Simulation summary

Calculations on LiHgReO4 in No. 216 with r2SCAN yield a mean atomic volume of 21.6 Å^3/atom. Calculations on Ge2H3I2Cl in P1 with rev-vdW-DF2 yield a mean atomic volume of 24.5 Å^3/atom. With r2SCAN, we obtain for K3Cd2IrO6 in No. 12 a mean atomic volume of 14.4 Å^3/atom. With r2SCAN, we obtain for AgCuF6 in No. 148 a mean atomic volume of 12.5 Å^3/atom. In experiments on Hg3Se2Br2 (C2/m), the volume is 28.79 Å³/atom (diffraction). With r2SCAN+D4, we obtain for Hg3Se2Br2 in No. 199 a mean atomic volume of 29.6 Å^3/atom. With vdW-DF3-opt2, we obtain for La5Te4I2 in No. 166 a mean atomic volume of 35.4 Å^3/atom. With r2SCAN, we obtain for Tl2Cd2Te3 in No. 119 a mean atomic volume of 35.1 Å^3/atom. Calculations on AlNbMoO7 in No. 146 with r2SCAN yield a mean atomic volume of 19.2 Å^3/atom. Calculations on Ti5MoSb2 in No. 47 with PBEsol yield a mean atomic volume of 16.8 Å^3/atom. Calculations on CsAgTe in P4/nmm with r2SCAN yield a mean atomic volume of 36.0 Å^3/atom. With r2SCAN, we obtain for M-europium orthotantalate a mean atomic volume of 12.7 Å^3/atom. Calculations on CsS2O6F in P1 with HSE06 yield a mean atomic volume of 22.8 Å^3/atom.